Computed values

At the PBE level, bismuth scandate in R3c shows a calculated widest gap in the density of states around E<sub>F</sub> of 3.139 eV and a calculated energy gap between occupied and unoccupied states of 3.139 eV. At the PET-OMAD-S (machine-learned potential) level, a (1 1 0)-oriented disilicon dinitride oxide surface in Cmc2<sub>1</sub> (14.1-Å-thick slab) shows a specific surface energy of 1.9 J/m². At the PBE level, a (1 0 0)-oriented FeCoNi surface in I4mm (3.7-Å-thick slab) shows a net spin moment of 1.8 Bohr magnetons per atom. At the LDA level, F on the O site (site 2 of 3) in PZT 50/50 in I4mm (8.33% F substitution) shows a calculated widest gap in the density of states around E<sub>F</sub> of 2.345 eV and a calculated energy gap between occupied and unoccupied states of 0.000 eV. At the MACE-MPA-0 (machine-learned potential) level, Os4GeSn3 in R3 shows a formation energy per atom of 0.3 eV atom⁻¹. According to PET-OMat-S (machine-learned potential), Sn<sub>2</sub>GeSi<sub>5</sub> in Amm2 has a cell volume per atom of 24 Å3/atom. According to r2SCAN, Cd substituting for B in calcite-type GaBO3 in R-3c (1 in 8) has a substitutional energy of 8.6 eV. At the PBEsol level, a (11-20)-oriented PtCoO<sub>2</sub> delafossite surface (4.2-Å-thick slab) shows a net spin moment of 0.3 Bohr magnetons per atom. At the PBE level, the (001) surface of SrCuO2 in Cmcm (4.0 Å film) shows an electron affinity of 3.8 eV. According to PET-OMat-S (machine-learned potential), a (1 1 0)-oriented niobium surface (11.7-Å-thick slab) has a specific surface energy of 2.0 J/m². Experiment gives Nb (Im-3m) a mean surface energy of 2.1 J/m² (high temperature, printed temperature unit doubtful). At the PBE+U level, Li2TiSiO5 in P4/nmm shows a cell volume per atom of 11 Å3/atom. According to optB88-vdW, a neutral Mo-on-W antisite defect in WMoTe<sub>4</sub> in P-6m2 (biaxial ε<sub>∥</sub> = -1.5% on (0001), 24 atoms/cell) has a calculated widest gap in the density of states around E<sub>F</sub> of 0.734 eV and a calculated energy gap between occupied and unoccupied states of 0.734 eV. According to PBEsol, a (110) film of MnCoPtNi (about 8 Å thick (on the ordered crystal's own axes), with Fe for the outermost Mn) has a net spin moment of 1.5 Bohr magnetons per atom. At the PET-OMat-S (machine-learned potential) level, Ge<sub>5</sub>Si<sub>9</sub> in R3m shows a c<sub>44</sub> of 49.81 GPa, a Poisson's ratio (Voigt–Reuss–Hill average) of 0.202 and an empirical Vickers hardness estimate of 8.393 GPa. At the PBEsol level, a slab cut parallel to the (100) plane of RbAuS (approximately 10 Å thick) shows an electron affinity of 2.4 eV. According to HSE06, MgZn<sub>3</sub>O<sub>4</sub> in Amm2 has a calculated E<sub>g</sub> of 2.9 eV. When MgZn3O4 (alloy, P63mc) is measured, the band gap is 3.83 eV (film, optical absorption).